Simulation summary

[r2SCAN] Ca3Tm12H4O12F14 (space group P-3m1): ΔHf = -3.8 eV per atom
[r2SCAN] Re2IrB6 (space group P-62m): ΔHf = -0.4 eV per atom
[r2SCAN] Hf2Rh5PtB (space group I4mm): ΔHf = -0.9 eV per atom
[r2SCAN] NiCr4Te4 (space group P-43m): ΔHf = -0.3 eV per atom
[r2SCAN] CuAlO2 (space group I-42d): ΔHf = -2.1 eV per atom
[HSE06] alpha-BiBO (space group C2): ΔHf = -2.2 eV per atom
[r2SCAN] CsRbLa2Si2O8 (space group P2_1): ΔHf = -3.1 eV per atom
[PBE0] Sr4Be2Al6O3(BO3)8 (space group R32): ΔHf = -2.9 eV per atom
[r2SCAN] ZnBe2Se2S (space group Imm2): ΔHf = -1.0 eV per atom
[r2SCAN] GaAl11O17 (space group P63/mmc): ΔHf = -3.1 eV per atom
[r2SCANh] Rb3NaLuTaO6 (space group C2): ΔHf = -2.6 eV per atom
[r2SCAN] ZnGaON (space group Pmc21): ΔHf = -1.1 eV per atom
[r2SCAN+U] LaCr3O6 (space group Cmcm): ΔHf = -2.7 eV per atom
[HSE06] Si2B2O7 (space group Pmn2_1): ΔHf = -2.6 eV per atom
[r2SCAN+rVV10] TlBi (space group I4_1/amd): ΔHf = 0.0 eV per atom
[r2SCAN+rVV10] Lu2AsTe (space group R-3m): ΔHf = -1.6 eV per atom
[r2SCAN+rVV10] Al6(C3H8N6)F20·2H2O (space group P1): ΔHf = -2.3 eV per atom
[r2SCAN] CaZnO2 (space group P3m1): ΔHf = -2.3 eV per atom
[r2SCAN+rVV10] pyrite-type CdS2 (space group Pa-3): ΔHf = -0.5 eV per atom
[r2SCAN+rVV10] Ag2MgO4 (space group I4_1/a): ΔHf = -0.9 eV per atom
[r2SCAN+rVV10] SnTe (tin(II) telluride) (space group P6_3mc): ΔHf = -0.3 eV per atom; vs expt.: SnTe (Fm-3m): formation enthalpy = -60.7 kJ/mol (298 K)
[HSE06] Ba4SrO5 (space group I4/m): ΔHf = -2.6 eV per atom
[r2SCAN] Bi2SiO5 (bismuth metasilicate) (space group Cmc2_1): ΔHf = -2.0 eV per atom
[r2SCAN+rVV10] K2Li2Ba4Ag4Po3Te9 (space group Imm2): ΔHf = -1.1 eV per atom
[r2SCAN] Os2TiAl (space group P6_3/mmc): ΔHf = -0.3 eV per atom
[r2SCAN] Ca3Ta4Nb2O12 (space group Cmm2): ΔHf = -2.9 eV per atom
[r2SCAN+rVV10] Hf5AuBi2 (space group Cmcm): ΔHf = -0.2 eV per atom
[r2SCAN] Mg2ZnS3 (space group Imm2): ΔHf = -1.4 eV per atom
[r2SCANh] calcium metagermanate wollastonite: ΔHf = -2.5 eV per atom; vs expt.: formation enthalpy = -1280 kJ/mol (298 K, thermochemical tables)
[r2SCAN+U] MnPt3O4 (space group Pm-3n): ΔHf = -0.8 eV per atom
[r2SCAN] Ga6GeAs4Te5 (space group Imm2): ΔHf = -0.3 eV per atom
[r2SCAN] Pa2FeB10 (space group Pbam): ΔHf = -0.6 eV per atom